AgVO3 (C2/c): theory against experiment

Volume: calculated: PET-OMAD-S (machine-learned potential) 14.32 Å³/atom; PBE 16.06 Å³/atom; r²SCAN 15.09 Å³/atom | expt.: 14.08 Å³/atom (diffraction)